Calculated properties

AgMn2InTe4 [I-42m], +1.5% biaxial strain in the (001) plane by PBEsol+U → magnetic moment per atom 0.00 μB/atom
FeGaRhZr [F4̄3m, No. 216], +0.75% biaxial strain in the (001) plane by DFT-r2SCAN (remark: without LO-TO splitting) → highest-frequency Γ mode without LO–TO splitting 235 cm^-1
Ba2GeO4 [I4/mmm] by sX-LDA → computed smallest valence-to-conduction band gap at the same k-point 4.342 eV
BeCN₂ [I4̄m2, No. 119] by DFT-PBEsol → polycrystalline shear modulus in the Voigt-Reuss-Hill approximation 35.56 GPa, VRH Young's modulus 97.34 GPa, c11 212.7 GPa, c12 8.84 GPa, c13 84.81 GPa
SSe₂TeZn₄ [I4̄2m, No. 121], -1% uniaxial strain along [001] by DFT-r2SCAN → volume 23.2 Å^3/atom
Mn3Co4Pb [I4/mmm] by DFT-PBEsol → E_f 0.15 eV atom⁻¹
NbS2 [R-3m] by GFN1-xTB (tight binding) → lowest optical phonon frequency at Γ (imaginary shown as negative) 158.4 cm^-1
BiCuSr [P6₃/mmc, No. 194] by DFT-HSE06 → volume 27.8 Å^3/atom
Cu₂S₃Si [Imm2, No. 44], on the lattice of Cu2GeS3 by HSEsol → computed electronic band gap 1.06 eV; vs observed: unstrained Cu2S3Si (Cc): band gap 2.56 eV (powder)
CuMg₂Si₂ [P4/mbm, No. 127] by DFT-r2SCAN → mass density 3.403 g/cm³, average nearest-neighbor distance 2.526 Å, cell parameter a 6.215 Å, unit-cell parameter c 4.252 Å, ⟨dNN⟩ (Cu site, 4-fold coordination) 2.411 Å
CaLuMgO₆W [Cm, No. 8] by MS-B86bl (remark: doubtful: the cell isn't fully relaxed) → electronic DOS in a window of about ±0.2 eV centered on the Fermi energy 0.522 states/eV per atom
BGa₄P₄Sb [R3m, No. 160], at 3 GPa by DFT-r2SCAN → computed electronic band gap 0.00 eV